Calculated properties

GGA-PBEsol predicts that tetragonal Li2BiVO6 [P4/m, tetragonal] has a V/N of 11 Å3/atom.
PBE+U predicts that Sr3CoSb2O9 [Immm] has a V/N of 13 Å3/atom.
PET-OMAD-S (machine-learned potential) gives hexagonal TaTiN2 [P-6m2, hexagonal] a V/N of 10 Å3/atom.
PET-OMat-S (machine-learned potential) predicts that A15 Mo3Ir (biaxial ε_∥ = +1.5%, (110) plane) has a V/N of 16 Å3/atom.
GGA-PBEsol predicts that cubic cobalt monogermanide has a V/N of 12 Å3/atom.
PET-OMAD-S (machine-learned potential) gives monoclinic TaNb3P4 [C2, monoclinic] a V/N of 16 Å3/atom.
PET-OMat-S (machine-learned potential) predicts that B1 neodymium monotelluride has a V/N of 32 Å3/atom. In experiments on NdTe (Fm-3m), the volume is 30.50 Å³/atom (diffraction).
GGA-PBE gives rutile TiO2 [P42/mnm] a V/N of 11 Å3/atom. When it is measured, the volume is 10.39 Å³/atom (300 K, diffraction).